Computed values

Calculations on YSeH in P6̄m2 (+1.2% [112̄0] uniaxial strain) with DFT-PBEsol yield a cell volume per atom of 16.1 Å³/atom.

With CHGNet 0.3.0 (machine-learned potential), we obtain for β-SrSi2 in I41/amd a cell volume per atom of 23.3 Å³/atom. In the lab, it shows a volume of 22.63 Å³/atom (diffraction).